{"compound": "RbLaS2", "space_group": "R-3m", "system": "+2.4% biaxial strain in the (10-10) plane, other dimensions held", "method": "r2SCAN", "average nearest-neighbor distance ⟨dNN⟩ [Å]": 3.060, "shortest bond length from La to its first coordination sphere [Å]": 2.931, "largest La–ligand distance in the first coordination shell [Å]": 2.958}
{"compound": "Al2TaNbO8", "space_group": "Pnc2, #30", "method": "PBEsol", "cell volume per atom [Å³ per atom]": 10.0}
{"compound": "ordered Ta0.5Nb0.5Co3", "space_group": "P-6m2, #187", "method": "PBEsol", "ΔHf [eV/atom]": -0.25}
{"compound": "ZrPtGe", "space_group": "F-43m, #216", "method": "LDA", "lowest zone-center optical phonon frequency (negative if imaginary) [cm⁻¹]": 181.3}
{"compound": "PtPdSi2", "space_group": "Pmn21, #31", "system": "-2% uniaxial strain along [100]", "method": "LDA", "cell volume per atom [Å³ per atom]": 14.5}
{"compound": "tetragonal LaOBiS2", "system": "+1.5% uniaxial strain along [110], other dimensions held", "method": "PBE+rVV10L", "remark": "doubtful", "directionally averaged hole effective mass (harmonic mean) [m0]": 1.711}
{"compound": "SrHfO3 (strontium hafnate)", "space_group": "R3m, #160", "measured": "SrHfO3 (Pnma): band gap = 6.1 eV (film, spectroscopic ellipsometry)", "method": "HSE06", "calculated smallest direct gap [eV]": 5.671}
{"compound": "GeS", "system": "sheet, +1.5% uniaxial strain along a shortest lattice vector", "method": "PBE", "lowest zone-center optical phonon frequency (negative if imaginary) [cm⁻¹]": 85.44}